DFT results

| compound | space group | case | method | remark | volume per atom [Å³ per atom] | lab value |
|---|---|---|---|---|---|---|
| NiAs-type NbS | - | - | WC | - | 15.4 | volume 15.42 Å³/atom (diffraction) |
| Bi4SSeTe4 | C2/m | at 2 GPa | LDA | - | 29.7 | - |
| InScO3 | C2/m | at 2.5 GPa | PBEsol | - | 12.4 | - |
| brookite TiO2 | - | +1.2% biaxial strain in the (001) plane | LDA | - | 10.5 | unstrained TiO2 (Pbca): volume 10.72 Å³/atom (diffraction) |
| MnFePtNi | P4mm | - | MACE-MPA-0 (machine-learned potential) | not the ground state | 13.5 | - |
| Cs2LiVO4 | Cmc21 | +2% biaxial strain in the (001) plane | SevenNet-l3i5 (machine-learned potential) | - | 20.6 | unstrained Cs2LiVO4 (Cmc21): volume 19.02 Å³/atom (diffraction) |
| La3Si2F | P-4m2 | - | PET-MAD-S 1.6 (machine-learned potential) | - | 27.9 | - |
| In4NP2As | R3m | - | PBE | - | 25.0 | - |
| Co2ZnO3 | C2/m | no spin | vdW-DF-cx | - | 8.8 | - |
| fluorite CdF2 | Fm-3m | - | AM05 | - | 13.2 | volume 13.03 Å³/atom (diffraction) |
| ScAlO3 | R3c | at 5 GPa | rigid-ion Morse (force field) | - | 9.8 | ScAlO3 (Pnma) at ambient pressure: volume 9.30 Å³/atom (diffraction) |
| RhCo | P-6m2 | -1% biaxial strain in the (0001) plane | LDA | doubtful | 11.7 | - |
| CuWO4 | P-1 | -0.5% uniaxial strain along [010] | MACE-MPA-0 (machine-learned potential) | - | 11.9 | unstrained CuWO4 (P-1): volume 11.02 Å³/atom (diffraction) |
| InGaAlN3 | P21 | - | PET-OMat-S+D3(BJ) (machine-learned potential) | - | 12.3 | - |
| In2AsSb | P-4m2 | - | r2SCAN+D3(BJ) | - | 31.3 | - |
| high tridymite (SiO2) | - | - | PBEsol | - | 17.1 | volume 15.23 Å³/atom (diffraction) |